First-principles data

orthorhombic germanium(II) sulfide [Pnma, orthorhombic] / r2SCAN+rVV10 / atomic volume 21.1 Å³/atom [experiment: volume = 20.54 Å³/atom (diffraction)]
ordered ScSe0.2S0.8 [Immm, orthorhombic] / r2SCAN-L (remark: doubtful: it includes the strain energy of another functional's geometry) / heat of formation -1.95 eV atom⁻¹